According to PBEsol, Al4AsPSb2 in Amm2 (at 1 GPa) has a calculated minimum direct band gap of 0.555 eV.
According to PBE0, V2CoIrSi2 in P-4m2 (on the lattice of Nb2CoIrSi2) has a calculated minimum direct band gap of 2.151 eV.
According to WC, cubic GeTe in Fm-3m has a calculated minimum direct band gap of 0.341 eV.
At the rMGGAC level, Cd2InBiO6 in R3 shows a calculated minimum direct band gap of 0.872 eV.
At the HSE06 level, Ga2Ru in Fddd (with the lattice vectors of FeGa2) shows a calculated minimum direct band gap of 1.713 eV.
At the PBEsol+D3(BJ)+SOC level, AsCl5 (arsenic(V) chloride) in C2/m (at 1.5 GPa) shows a calculated minimum direct band gap of 1.259 eV.
At the r²SCAN0 level, O3PbPt in Cmcm shows a calculated minimum direct band gap of 2.729 eV.
According to r2SCAN, Cu2HgS2Te2Zr in C2 (-0.75% axial strain in the [001] direction) has a calculated minimum direct band gap of 0.486 eV.
At the HSEsol level, BaPb3S4 in Cmmm shows a calculated minimum direct band gap of 1.331 eV.
Measurements on SnO (P4/nmm) find a smallest direct gap of 2.27 eV. According to LDA (VWN), SnO (tin(II) oxide) in Pmn21 has a calculated minimum direct band gap of 2.056 eV.
At the PBEsol level, C3Cd2HgN6 in C2/m shows a calculated minimum direct band gap of 1.516 eV.
In the lab, GaP0.5As0.5 (alloy, F-43m) shows a smallest direct gap of 2.04 eV (polycrystal, 1e+17 carriers per cm³, 300 K, electroreflectance). According to HISS, AsGa2P in Cm (+3% equibiaxial strain in (010)) has a calculated minimum direct band gap of 1.762 eV.
At the HSE06 level, Hg3S4Se2Zn3 in P3m1 (-0.75% axial strain in the [11-20] direction) shows a calculated minimum direct band gap of 0.706 eV, an E_strain of 0.271 meV per atom and a uniaxial stress (tension positive) of -0.447 GPa.
Experiment gives SiO2 (P42/mnm) an optical gap of 8.75 eV (single crystal, 290 K, optical absorption threshold). According to HSE06, SiO2 in P21/c has a calculated minimum direct band gap of 7.441 eV and a reciprocal of the direction-averaged inverse hole effective mass of 3.184 m_e.
According to HSE12s, Na2PbSe4Si in I-42m has a calculated minimum direct band gap of 2.874 eV.
At the HSE06+D3 level, TeP2O6F2 in P-3 shows a calculated minimum direct band gap of 5.134 eV.
According to HSE06, Rb2ScSbSe4 in P2/m has a calculated minimum direct band gap of 1.953 eV.
At the r2SCAN level, Br4CaNa2 in I4/mmm shows a calculated minimum direct band gap of 3.969 eV.
According to HSE06, As5Ga6Sb in P3m1 (with the lattice vectors of Al6As5Sb) has a calculated minimum direct band gap of 0.439 eV.
According to HSE06, CdPb4Te5 in P-6m2 has a calculated minimum direct band gap of 1.108 eV.
According to r²SCAN0, CaIn2SiO6 in Cc (-3.6% biaxial strain in the (001) plane) has a calculated minimum direct band gap of 5.035 eV.
According to HSE06, GaN2Sc in P3m1 (at 1.5 GPa) has a calculated minimum direct band gap of 3.425 eV.
At the r²SCANh level, CsRbSn2O3 in R-3m (+2.4% shear strain between [1-100] and [0001]) shows a calculated minimum direct band gap of 1.909 eV.
At the HSE06 level, CaN2Zr in P4/nmm shows a calculated minimum direct band gap of 2.564 eV.